First-principles data

[DFT-r2SCAN] Nb2RhZn (space group Pmmm): shear modulus = 70.6 GPa, Young's modulus = 189 GPa, Poisson ratio = 0.34, density = 9.38 g/cm³, hydrostatic bulk modulus = 192 GPa, universal anisotropy index = 3.4
[DFT-r2SCAN] CaCu2Sc (space group P4/mmm): shear modulus = 27.1 GPa, Young's modulus = 70.4 GPa, Poisson ratio = 0.30, density = 4.54 g/cm³, hydrostatic bulk modulus = 58.9 GPa, universal anisotropy index = 0.17
[DFT-r2SCAN] BaAu3Al4 (space group P4/mmm): shear modulus = 34.0 GPa, Young's modulus = 88.6 GPa, Poisson ratio = 0.30, density = 8.23 g/cm³, hydrostatic bulk modulus = 75.3 GPa, universal anisotropy index = 0.64
[DFT-r2SCAN] Al4GePd (space group I4_1/amd): shear modulus = 42.1 GPa, Young's modulus = 110 GPa, Poisson ratio = 0.31, density = 4.46 g/cm³, hydrostatic bulk modulus = 95.4 GPa, universal anisotropy index = 1.0
[r2SCAN+rVV10] C6H4N2S2 (space group P2_1/c): shear modulus = 6.7 GPa, Young's modulus = 17.4 GPa, Poisson ratio = 0.30, density = 1.68 g/cm³, hydrostatic bulk modulus = 13.4 GPa, universal anisotropy index = 2.7
[DFT-r2SCAN] Ni3Pt2 (space group I4/mmm): shear modulus = 91.5 GPa, Young's modulus = 242 GPa, Poisson ratio = 0.32, density = 14.9 g/cm³, hydrostatic bulk modulus = 228 GPa, universal anisotropy index = 0.85
[DFT-r2SCAN] Sc5TeZn2 (space group I4/mcm): shear modulus = 44.3 GPa, Young's modulus = 110 GPa, Poisson ratio = 0.24, density = 4.72 g/cm³, hydrostatic bulk modulus = 71.8 GPa, universal anisotropy index = 0.23
[DFT-r2SCAN] KSrAsO4·8H2O (space group I4_1md): shear modulus = 15.0 GPa, Young's modulus = 40.1 GPa, Poisson ratio = 0.34, density = 2.29 g/cm³, hydrostatic bulk modulus = 40.3 GPa, universal anisotropy index = 0.41
[DFT-r2SCAN] CaIr2Si2 (space group I4/mmm): shear modulus = 101 GPa, Young's modulus = 247 GPa, Poisson ratio = 0.23, density = 9.58 g/cm³, hydrostatic bulk modulus = 149 GPa, universal anisotropy index = 0.25
[DFT-r2SCAN] vanadium (space group Pm-3n): shear modulus = 40.1 GPa, Young's modulus = 112 GPa, Poisson ratio = 0.40, density = 6.26 g/cm³, hydrostatic bulk modulus = 191 GPa, universal anisotropy index = 0.09; vs experimental value: V (Im-3m): shear modulus 48.1 GPa (ultrasonic), Young's modulus 127 GPa, density 6 g/cm³ (298 K), bulk modulus 155.6 GPa (ultrasonic); V (bcc, Im-3m): Poisson's ratio 0.37 (polycrystal, powder-sintered, textured)
[r2SCAN+rVV10] MnSiTe3 (space group R-3): shear modulus = 13.8 GPa, Young's modulus = 35.9 GPa, Poisson ratio = 0.30, density = 5.50 g/cm³, hydrostatic bulk modulus = 25.1 GPa, universal anisotropy index = 3.5
[DFT-r2SCAN] AuOSc2Ti (space group P4/mmm): shear modulus = 77.5 GPa, Young's modulus = 196 GPa, Poisson ratio = 0.26, density = 7.45 g/cm³, hydrostatic bulk modulus = 138 GPa, universal anisotropy index = 0.11